Simulation summary

| compound | symmetry | case | method | remark | result | experimental value |
|---|---|---|---|---|---|---|
| Fe3ScRh2O9 | P63/mcm | - | r2SCAN+U, by a search for non-collinear orders | - | total magnetization from a noncollinear calculation 0.00 μB per formula unit | - |
| tetragonal lanthanum nickel manganese nitride (LaNiMn$_{2}$N$_{3}$) | P4/nmm | - | r2SCAN | - | V/N 12 Å^3/atom | - |
| rhombohedral bismuth scandium selenide (BiSc$_{2}$Se$_{5}$) | R-3m | - | r2SCAN+rVV10 | - | net magnetic moment μ 0.0 μ_B/atom | - |
| orthorhombic LaTi$_{4}$Pd$_{2}$ intermetallic | Pmmn | - | r2SCAN | the magnetic order is undecided | maximum local magnetic moment 0.19 μ_B; saturation magnetic polarisation J$_{s}$ 0.02 T; magnitude of the spin polarisation of the Fermi-level density of states 3 %; lowest energy among non-FM spin configurations, referenced to FM 0.0 meV per magnetic atom | - |
| rhombohedral AlGe$_{2}$NaSe$_{2}$ | R3m | - | r2SCAN+rVV10 | - | crystallographic density D$_{x}$ 4.00 g cm⁻³; formation energy ΔE$_{cp}$ relative to the most competing phases 289 meV atom⁻¹; atomization energy per atom 3.59 eV/atom; Fermi-level density of states 0.13 per eV per atom | - |
| Mg2MnSnO6 | P-1 | - | r2SCAN+U+rVV10 | - | maximum local magnetic moment 2.62 μ_B; saturation magnetic polarisation J$_{s}$ 0.00 T; lowest energy among non-FM spin configurations, referenced to FM -1 meV per magnetic atom | - |
| LiNiO2 | C2/c | - | r2SCAN+U | - | maximum local magnetic moment 1.00 μ_B; saturation magnetic polarisation J$_{s}$ 0.00 T; lowest energy among non-FM spin configurations, referenced to FM -5 meV per magnetic atom | - |
| soddyite (U$_{2}$SiO$_{8}$·2H$_{2}$O) | - | - | r2SCAN+rVV10 | - | ΔH$_{f}$ -2.4 eV/atom | formation enthalpy -4045 kJ/mol for U2SiH4O10 (at 298 K, by oxide melt solution calorimetry) |
| trigonal La$_{2}$Pt$_{5}$Bi intermetallic | P-3m1 | - | r2SCAN | - | ΔH$_{f}$ -0.9 eV/atom | - |
| orthorhombic strontium thorium hydride (Sr$_{2}$Th$_{4}$H$_{13}$) | Pmmm | (031) surface | r2SCAN | - | surface energy 0.8 J/m2 | - |
| rhombohedral mercury nickel oxide (HgNi$_{3}$O$_{4}$) | R-3m | - | r2SCAN+U | - | ΔH$_{f}$ -0.9 eV/atom | - |
| Sr5Bi6NiO12Cl6 | Amm2 | - | r2SCAN+rVV10 | - | shear modulus μ 27 GPa; modulus of elasticity 69 GPa | - |